formula  space group  functional  remark  result  experiment
hexagonal close-packed magnesium metal  -  PBE+D3  -  bulk modulus 40 GPa  bulk modulus 35.6 GPa (polycrystal)
Zn2P2S6  C2/m  revPBE  it relaxed far from the starting structure  lattice constant a 6.073 Å; lattice constant b 10.520 Å; lattice constant c 9.470 Å; cell angle β 107.57 degrees  a = 5.958, b = 10.325, c = 6.765 Å (monoclinic layered, single crystal, single-crystal XRD, on the paper's own axes)
red bronze KMo₃O₉  -  HSEsol  -  spin moment of Mo 0.00 μB  -
Y2C electride  R-3m  DFT-HSE06  -  formation energy -0.37 eV per atom  -